Calculated properties

Calculations on Cu$_2$Se$_4$SiZn in Pmn2$_1$ with r²SCANh yield a computed widest gap near the Fermi level of 1.641 eV and a computed gap between filled and empty levels of 1.641 eV. Experiment gives it a band gap of 2.2 eV (wurtz-stannite, indirect, E parallel to c, extrapolated to 0 K).
With HSE, we obtain for CaCs$_2$F$_4$ in I4/mmm a computed widest gap near the Fermi level of 8.191 eV and a computed gap between filled and empty levels of 8.191 eV.
With PBEsol0, we obtain for MgSeTe$_3$Zn$_3$ in Pmm2 a computed widest gap near the Fermi level of 2.718 eV and a computed gap between filled and empty levels of 2.718 eV.
With HSE, we obtain for a neutral Mg-on-Ni antisite ($\mathrm{Mg_{Ni}}$) in F$_5$MgNi in C2/c (28-atom simulation cell) (remark: not the ground state; doubtful) a computed widest gap near the Fermi level of 1.543 eV.
Calculations on a Sb-for-Se substitution ($\mathrm{Sb_{Se}}$) (site 1 of 2) in Ag$_2$B$_2$SSe$_3$ in C2 (substitution level 1/12) with RS-DDH yield a computed widest gap near the Fermi level of 0.983 eV, a computed gap between filled and empty levels of 0.681 eV, a net spin moment of the cell of 1 μB and a largest spin moment on one atom of 0.408 μB.
Calculations on a Pt-for-Ca substitution ($\mathrm{Pt_{Ca}}$) in titanite-type CaGe$_2$O$_5$ in C2/c (substitution level 1/4) with HSE yield a computed widest gap near the Fermi level of 2.535 eV and a computed gap between filled and empty levels of 2.535 eV.
Calculations on CaIrO$_6$Sr$_3$ in R$\bar{3}$c with HSE (remark: doubtful: the cell's symmetry or starting geometry may have kept it from a lower structure) yield a computed widest gap near the Fermi level of 2.590 eV and a computed gap between filled and empty levels of 0.997 eV.
Calculations on Cu$_2$MgS$_4$Si in Pmn2$_1$ with r²SCANh yield a computed widest gap near the Fermi level of 2.974 eV and a computed gap between filled and empty levels of 2.974 eV. In experiments on Cu2MgS4Si (Pmn21), the band gap is 3.2 eV (orthorhombic).
With r²SCAN, we obtain for a Se-for-N substitution ($\mathrm{Se_{N}}$) (next to 1 C) in α-C$_4$CoN$_6$ (substitution level 1/24) a computed widest gap near the Fermi level of 0.627 eV and a computed gap between filled and empty levels of 0.627 eV.
Calculations on Ba2WO5 in Pnma with MN12-SX yield a computed widest gap near the Fermi level of 4.503 eV and a computed gap between filled and empty levels of 4.503 eV. In experiments on it, the band gap is 3.9 eV (powder, UV-vis diffuse reflectance).
Calculations on chalcopyrite CuInTe$_2$ with HSE yield a computed widest gap near the Fermi level of 1.048 eV and a computed gap between filled and empty levels of 1.048 eV. In experiments on it, the band gap is 1.01 eV (chalcopyrite).
With HSE, we obtain for a Ge-for-Si substitution ($\mathrm{Ge_{Si}}$) (site 2 of 2) in O$_2$Si in Cc (substitution level 1/16) a computed widest gap near the Fermi level of 7.159 eV and a computed gap between filled and empty levels of 7.159 eV. Measurements on undoped O2Si (hexagonal, P3121) find a band gap of 8.9 eV (direct).